Simulation summary

r2SCAN gives rhombohedral Y4Pd2Ag (space group R-3m) an atomic volume of 24.6 Å³ per atom.
r2SCAN predicts that VSbS2 (space group C2/c) has an atomic volume of 20.8 Å³ per atom.
r2SCAN gives trigonal Sr3Pd4Sn2As2 (space group P-3m1) an atomic volume of 24.4 Å³ per atom.
r2SCAN gives tetragonal ZrTa5Nb4 (space group P4/mmm) an atomic volume of 18.5 Å³ per atom.
r2SCAN predicts that hexagonal Sc3Pd2Al3Si (space group P-62m) has an atomic volume of 17.5 Å³ per atom.
r2SCAN predicts that orthorhombic NiCu3Al2 (space group Cmmm) has an atomic volume of 12.1 Å³ per atom.
r2SCAN predicts that rhombohedral caesium bromate (CsBrO3) (space group R3m) has an atomic volume of 20.2 Å³ per atom.
r2SCAN predicts that orthorhombic CaZn3In (space group Cmme) has an atomic volume of 20.4 Å³ per atom.
r2SCAN gives hexagonal Ce2AuSi3 (space group P-6m2) an atomic volume of 21.4 Å³ per atom.
r2SCAN gives monoclinic Fr2SrP2O7 (space group C2/c) an atomic volume of 17.9 Å³ per atom.
r2SCAN gives trigonal V4Fe3Ru2 (space group P-3m1) an atomic volume of 12.8 Å³ per atom.
r2SCAN gives triclinic PdCu7Zn4 (space group P-1) an atomic volume of 12.4 Å³ per atom.
Experiment gives Tb5C2Br9 (P21/c) a volume of 28.65 Å³/atom (293 K, diffraction). r2SCAN+rVV10 gives Tb5C2Br9 (space group P21/c) an atomic volume of 28.3 Å³ per atom.
As measured, GaH2P3O10 (P21/c) has a volume of 11.26 Å³/atom (diffraction). r2SCAN gives GaH2P3O10 (space group P21/c) an atomic volume of 11.3 Å³ per atom.
r2SCAN gives monoclinic Li3BaP2 (space group C2/m) an atomic volume of 19.7 Å³ per atom.
r2SCAN gives cubic ScCoCuGa (space group F-43m) an atomic volume of 14.2 Å³ per atom.
r2SCAN predicts that rhombohedral Y4Zn3Sn (space group R-3m) has an atomic volume of 23.7 Å³ per atom.
r2SCAN gives hexagonal Hf4InSnN2 (space group P-6m2) an atomic volume of 16.7 Å³ per atom.
r2SCAN+U predicts that cubic NiPaF6 (space group Fm-3m) has an atomic volume of 18.5 Å³ per atom.
r2SCAN gives ZrTi2NiPd3As4 (space group Pm) an atomic volume of 16.6 Å³ per atom.
r2SCAN gives cubic Sc3CSb (space group Pm-3m) an atomic volume of 18.4 Å³ per atom.
r2SCAN+rVV10 predicts that triclinic C7H5NOS (space group P-1) has an atomic volume of 10.4 Å³ per atom.
r2SCAN predicts that hexagonal Ni6Sb2P (space group P-62m) has an atomic volume of 13.4 Å³ per atom.
r2SCAN gives trigonal LaYPd2As2 (space group P-3m1) an atomic volume of 21.2 Å³ per atom.